DFT results

According to PBEsol, Ni3Ti in I4/mmm, No. 139 has a volume per atom of 11 Å³/atom. Experimentally, Ni3Ti (P63/mmc) has a volume of 11.67 Å³/atom (diffraction). At the PBEsol level, S6SeTeZn8 in Pm, No. 6 shows a volume per atom of 21 Å³/atom. At the r²SCAN+D3(BJ) level, Bi3InS6 in R-3m, No. 166 (R-3m-ordered, unlike-pair fraction 0%) shows a volume per atom of 25 Å³/atom. According to PBEsol, Hg4SSe2Te in C2, No. 5 has a volume per atom of 29 Å³/atom. At the rev-vdW-DF2 level, CrO8SSe in Cm, No. 8 shows a volume per atom of 13 Å³/atom. According to HSE12, F9NiTi2 in P-3m1, No. 164 (remark: doubtful) has a volume per atom of 15 Å³/atom. At the r²SCAN+rVV10 level, K3LuH2F4 in C2/m shows a volume per atom of 18 Å³/atom. According to PBEsol, Si4V in Im-3m, No. 229 has a volume per atom of 16 Å³/atom. At the PBEsol level, ReV in R-3m, No. 166 shows a volume per atom of 14 Å³/atom. According to PET-OMat-S (machine-learned potential), Heusler MnCo2Si in Fm-3m has a volume per atom of 11 Å³/atom. Experiment gives it a volume of 11.09 Å³/atom (diffraction). According to MACE-MPA-0 (machine-learned potential), KLaO6Sn2 in P4/mmm, No. 123 has a volume per atom of 14 Å³/atom. At the PBEsol level, H-type La2O7Si2 (ε_[010] = -0.8%, uniaxial) shows a volume per atom of 13 Å³/atom. When unstrained La2O7Si2 (P-1) is measured, the volume is 13.17 Å³/atom (diffraction). According to PBEsol, CuPS3 in P4_2/mnm, No. 136 (under an applied pressure of 3 GPa) has a volume per atom of 19 Å³/atom. At the r²SCAN+D3(BJ) level, C4H6Cl10Si4 in P-1 shows a volume per atom of 19 Å³/atom. Experimentally, it has a volume of 18.94 Å³/atom (293 K, diffraction). According to rev-vdW-DF2, S2Sb4Se in R-3m, No. 166 has a volume per atom of 27 Å³/atom. According to PBEsol, PtCo5Al6 in Cmmm (at 4 GPa) has a volume per atom of 12 Å³/atom. At the MACE-MPA-0 (machine-learned potential) level, CdMg2SSe2 in Imm2, No. 44 shows a volume per atom of 27 Å³/atom. According to vdW-DF2, IrOSr6 in P-31m, No. 162 (ε_[0001] = -0.8%, uniaxial) has a volume per atom of 39 Å³/atom. According to PBEsol, AgAuIn2 in P3m1, No. 156 (under an applied pressure of 2 GPa) has a volume per atom of 20 Å³/atom. At the PBEsol level, LuMn2Sn2 in I4/mmm, No. 139 (biaxially strained by -4.5% in the (100) plane) (remark: not the ground state) shows a volume per atom of 20 Å³/atom. According to r2SCAN, Fe2Ge3Nb2Sc2Si in Cm, No. 8 (biaxially strained by -1.5% in the (100) plane) has a volume per atom of 16 Å³/atom. According to MS2, GaLiO2 in R-3m, No. 166 has a volume per atom of 11 Å³/atom. Measurements on GaLiO2 (Pna21) find a volume of 10.75 Å³/atom (diffraction). According to HSE12, Ca2LaPt2PdGa3 in Amm2 (at 9 GPa) has a volume per atom of 19 Å³/atom. According to SevenNet-l3i5 (machine-learned potential), CuMgRhZn in Pmmm, No. 47 has a volume per atom of 14 Å³/atom.